DFT results

- MgNiB3O7 (Cmme): r²SCAN net magnetic moment μ 0.1 Bohr magnetons per atom
- monoclinic Na4VCr3O8 (C2/m, monoclinic): r²SCAN net magnetic moment μ 0.1 Bohr magnetons per atom
- LuMn2AlAs (I4mm): PBEsol net magnetic moment μ 0.8 Bohr magnetons per atom
- orthorhombic CrAlO2Cl2 (Pmm2, orthorhombic), -1.5% uniaxial strain along [010]: LDA+U net magnetic moment μ 0.5 Bohr magnetons per atom
- GeCrTe3, free-standing 2D crystal, +3.2% biaxial strain in its plane: rSCAN net magnetic moment μ 0.6 Bohr magnetons per atom
- trigonal TiReSSe3 (P3m1, trigonal), on the lattice of NbReSSe3: r²SCAN net magnetic moment μ 0.1 Bohr magnetons per atom
- monoclinic CrTaTe4 (P2/m, monoclinic), +2% uniaxial strain along [010]: r²SCAN net magnetic moment μ 0.5 Bohr magnetons per atom
- monoclinic cuprous chromite (CuCrO2) (C2/m, monoclinic), +0.8% uniaxial strain along [001]: LDA+U net magnetic moment μ 0.0 Bohr magnetons per atom
- orthorhombic FeCoB (Fmmm, orthorhombic): PBE net magnetic moment μ 1.0 Bohr magnetons per atom
- tetragonal CrFeZn2 (P4/mmm, tetragonal): WC (remark: not the ground state) net magnetic moment μ 1.3 Bohr magnetons per atom
- tetragonal FeIr6Au (P4/mmm, tetragonal): PBEsol net magnetic moment μ 0.4 Bohr magnetons per atom
- Ir2NiCu (P-6m2): PBE (remark: doubtful) net magnetic moment μ 0.4 Bohr magnetons per atom
- BaSrRu2O6 (Amm2): HSE06 (remark: doubtful) net magnetic moment μ 0.4 Bohr magnetons per atom
- NiFe (R-3m): SCAN net magnetic moment μ 1.7 Bohr magnetons per atom; vs observed: NiFe (alloy, Fm-3m): saturation moment per atom 1.64 μB (magnetic induction)
- rhombohedral Mn2PBr (R-3m, rhombohedral): PBE (remark: not the ground state) net magnetic moment μ 1.4 Bohr magnetons per atom
- cubic NdNi3C (Pm-3m, cubic): PBEsol net magnetic moment μ 0.5 Bohr magnetons per atom
- V2RuFe (P4/mmm), -0.8% biaxial strain in the (100) plane: PBE net magnetic moment μ 0.3 Bohr magnetons per atom
- tetragonal Cu3Ni5 (I4/mmm, tetragonal): PBEsol net magnetic moment μ 0.2 Bohr magnetons per atom
- trigonal CaMn2Te3 (P-3m1, trigonal): LDA (remark: not the ground state) net magnetic moment μ 1.5 Bohr magnetons per atom
- orthorhombic iron oxyfluoride (FeOF) (Pmn2_1, orthorhombic), -2.4% biaxial strain in the (001) plane: LDA net magnetic moment μ 0.0 Bohr magnetons per atom
- cubic La4Al3FeO12 (Im-3m, cubic): LDA net magnetic moment μ 0.2 Bohr magnetons per atom
- tetragonal Hf2TiVO8 (P-42m, tetragonal), on the lattice of Hf2ZrTiO8: PBE net magnetic moment μ 0.1 Bohr magnetons per atom
- monoclinic KLiMn3O6 (C2, monoclinic), at 4 GPa: PBEsol net magnetic moment μ 0.3 Bohr magnetons per atom
- monoclinic RbCrTi3O8 (Cm, monoclinic): r²SCAN net magnetic moment μ 0.2 Bohr magnetons per atom
- rhombohedral InFe3O6 (R3, rhombohedral), +1.5% biaxial strain in the (0001) plane: PBEsol net magnetic moment μ 0.5 Bohr magnetons per atom
- tetragonal FeCoNi (I4mm, tetragonal): PBEsol net magnetic moment μ 1.6 Bohr magnetons per atom; vs observed: Fe0.333Co0.333Ni0.333 (alloy, Fm-3m): saturation moment per atom 1.702 μB (5 K, SQUID magnetometry)
- tetragonal FeRu (P4/nmm, tetragonal): PBEsol net magnetic moment μ 1.0 Bohr magnetons per atom
- tetragonal Na4IrO4 (I4/m, tetragonal), -1.2% uniaxial strain along [110]: LDA net magnetic moment μ 0.3 Bohr magnetons per atom
- trigonal CoAgCu (P3m1, trigonal), -3% biaxial strain in the (0001) plane: PBEsol net magnetic moment μ 0.0 Bohr magnetons per atom
- tetragonal Fe2IrNi (P4/mmm, tetragonal): PBE (remark: doubtful) net magnetic moment μ 1.8 Bohr magnetons per atom
- monoclinic Fe6Co (C2/m, monoclinic): PBE net magnetic moment μ 2.3 Bohr magnetons per atom
- orthorhombic PbBiFeTiO6 (Imm2, orthorhombic), -0.5% biaxial strain in the (100) plane: LAK net magnetic moment μ 0.5 Bohr magnetons per atom